First-principles data

D022 TaAl3 (I4/mmm) by AM05 → volume 16 Å³/atom [measured: volume 15.75 Å³/atom (293 K, diffraction)]
cubic elpasolite Cs2KMnF6 by revTPSS (remark: in the listed cell's axes, as a mean over any domains of the calculated I4/mmm structure) → elastic stiffness constant C11 60.8 GPa, elastic stiffness constant C12 16.7 GPa, elastic stiffness constant C13 16.7 GPa, elastic stiffness constant C33 60.8 GPa, elastic stiffness constant C44 12.8 GPa, elastic stiffness constant C66 12.8 GPa
double perovskite barium nickel tungstate by revPBE → longitudinal sound speed cl 5.13 km/s, transverse sound velocity 2.82 km/s, Debye temperature 387 K
nickel orthotellurate (Ni3TeO6) (R3) by HSEsol → computed smallest direct gap 3.59 eV [measured: optical gap 2.6 eV (roughly, the onset of strong interband transitions, at 4.2 and 300 K, from optical transmittance, on a single crystal)]
orthorhombic ZnSb (Pbca), on the r2SCAN structure by DD-RSH-CAM (remark: without spin–orbit coupling, which may invert its bands) → computed band gap 0.5 eV [measured: band gap 0.56 eV (298 K, from conductivity slope or optical absorption edge, not stated which)]
α-Fe2O3 (R-3c) by MS2 → volume 9 Å³/atom [measured: volume 10.09 Å³/atom (diffraction)]
Ni2TiSn (Fm-3m) by HSE06 → lattice constant a 6.056 Å [measured: a = 6.089 Å (AlCu2Mn type, powder)]
Heusler Ru2HfSn (Fm-3m) by HSEsol → computed smallest direct gap 0.39 eV
spinel FeCr2S4 (Fd-3m) by HSEsol → formation energy from the elements -1.0 eV/atom [measured: formation enthalpy -488.4 kJ/mol (powder, 298.15 K, solid-state galvanic cell EMF)]
C15 TaV2 by optB88-vdW → volume 15 Å³/atom [measured: volume 15.29 Å³/atom (diffraction)]
TlTaS3 (Pnma), r2SCAN-optimized structure by HSE06 with spin-orbit coupling → computed smallest direct gap 1.12 eV [measured: band gap 0.78 eV (chain structure of edge-sharing double octahedra, powder, optical measurement)]
monoclinic zinc diarsenide by r2SCAN → formation energy from the elements -0.2 eV/atom [measured: formation enthalpy -73.61 kJ/mol (emf of a molten-salt cell)]
orthopyroxene manganese metagermanate by SCAN → formation energy from the elements -1.8 eV/atom
monoclinic gallium telluride by PET-MAD (a learned potential that was trained on r2SCAN), at its own relaxed structure and not DFT's → volume 32 Å³/atom [measured: volume 29.94 Å³/atom (diffraction)]
cobalt monoboride (CoB) (Pnma) by optB86b-vdW → lattice constant a 5.141 Å, length of lattice vector b 3.060 Å, cell length c 3.901 Å [measured: a = 5.243, b = 3.037, c = 3.948 Å (diffraction, on the paper's own axes)]
tetragonal KN3 (I4/mcm) by HSE06+D3 → computed smallest direct gap 5.61 eV
molybdenum (Mo) by LDA → longitudinal sound speed cl 6.64 km/s, transverse sound velocity 3.49 km/s, Debye temperature 469 K [measured: longitudinal speed of sound 6213 m/s, or 6.213 km/s, transverse speed of sound 3.35 km/s (polycrystal, 295 K), Debye temperature 380 K (approximate value)]
CsGeB3O7 (Pna21) by PBEsol → formation energy from the elements -2.3 eV/atom
defect chalcopyrite mercury gallium selenide by BEEF-vdW → lattice constant a 5.932 Å, cell length c 11.056 Å [measured: a = 5.715, c = 10.78 Å (defect chalcopyrite, 298 K)]
magnetite (ferroferric oxide) by vdW-DF-cx → local spin moment on Fe 3.35 Bohr magnetons [measured: ordered moment 3.6 μB (single crystal, for Fe, 298 K, B (octahedral) site, possibly 1.2% Ti, room temperature uncertain)]
monoclinic ZrO2 (P21/c) by LDA → lattice constant a 5.085 Å, length of lattice vector b 5.181 Å, cell length c 5.240 Å, lattice angle β 99.51 deg [measured: a = 5.145, b = 5.208 Å (monoclinic (baddeleyite), on the paper's own axes)]
α-sodium metavanadate by revPBE → volume 16 Å³/atom [measured: NaVO3 (Cc): volume 13.74 Å³/atom (diffraction)]
Ba2ZnV2O8 (P21/c) by revTPSS → volume 15 Å³/atom [measured: volume 15.12 Å³/atom (diffraction)]
Gd4GaSbS9 (Aea2) by RPBE (remark: in its own antiferromagnetic order) → net spin moment 0.0 μB per atom
cubic barium zirconate by HSE06 → computed smallest direct gap 4.97 eV [measured: smallest direct gap 5.3 eV (cubic perovskite, Gamma-Gamma)]
Ni2Mo3O8 (P63mc) by AM05 → computed band gap 0.0 eV [measured: band gap 1.7 eV (polar hexagonal A2Mo3O8 (kamiokite type), single crystal, optical transmittance)]
Fe2SiO4 (Pnma) by revPBE+D3 (remark: D3 may have made this false) → local spin moment on Fe 3.37 Bohr magnetons [measured: ordered moment 3.83 μB (fayalite, for Fe, 35 K, M2 site, neutron diffraction)]
Cs2HgSe2 (Pbam) by r2SCAN → cohesive energy E_coh 2.43 eV/atom
scheelite-type strontium molybdate, r2SCAN-optimized structure by G0W0@r2SCAN → computed smallest direct gap 6.18 eV
rhombohedral vanadium(III) oxide by vdW-DF-cx → lattice constant a 4.793 Å, cell length c 14.242 Å [measured: a = 4.933, c = 13.94 Å (α-Al2O3 type)]
FeGe(OH)6 (P1) by LDA → B0 113 GPa [measured: FeGe(OH)6 (tetragonal stottite, P42/n): bulk modulus 78.4 GPa (single crystal, 300 K, high-pressure single-crystal X-ray diffraction)]
monoclinic cerium(III) phosphate by BLYP → elastic stiffness constant C33 132 GPa, elastic stiffness constant C44 45.0 GPa, elastic stiffness constant C66 41.6 GPa